Computed values

ZrTiNi2Au2Al2 [P3m1] by DFT (LDA) => DOS within ~0.2 eV of E_F 0.507 states/eV per atom
Sc2VAsO8 [Amm2], (001)-plane biaxial strain: +2.25% by rMS-RPBEl => absorption edge at α = 10 μm⁻¹ 4.121 eV, spectral reflectance at 589 nm 12.62 %, index of refraction at 589 nm 2.102, imaginary part of the refractive index at 589 nm 0.000, index of refraction at 193 nm 2.099, imaginary part of the refractive index at 193 nm 1.046
MnCoAl [I4mm] by DFT (PBEsol) => average volume per atom 12 A^3/atom
GaAl4P2As3 [I-4m2] by DFT (PBEsol) => lowest ω_opt(Γ) (< 0 if imaginary) 71.17 cm-1, average ε_∞ 9.597, n_avg (long-wavelength limit, mean over directions) 3.098
NaHCl2 [Pnnm], +1.5% [010] uniaxial strain by vdW-DF-cx => average volume per atom 21 A^3/atom
borazine (BNH2), under an applied pressure of 2 GPa by HSE06+D3(BJ) (remark: without LO-TO splitting) => highest Γ-point phonon frequency 3648 cm-1; vs expt.: BNH2 (P43212) at ambient pressure: highest zone-centre phonon 3442 cm⁻¹ (105 K, ATR infrared spectroscopy)
LiBa2CuO4 [P4/mmm] by DFT (PBEsol) => ρ 5.714 g/cm3, mean NN distance 2.122 Å, unit-cell edge length a 5.652 Å, unit cell dimension c 3.721 Å, average of the 8 shortest interatomic distances from the Ba site 2.733 Å
Y4Ag3Hg [P4/mmm] by PET-MAD-S 1.6 (machine-learned potential) => average volume per atom 24 A^3/atom
LiAg2 [Fd-3m] by hybrid DFT (HSE06) => average volume per atom 20 A^3/atom
Cd2InVAs4 [I-4] by DFT (PBEsol) => average volume per atom 26 A^3/atom
C5H8BrIN2OTe [P-1] by r2SCAN+D3(BJ) (remark: doubtful) => electron effective mass m* 4.34 m_e
Na4Si3Ge [Pmm2], (010)-plane biaxial strain: -1% by DFT (r2SCAN) => average volume per atom 24 A^3/atom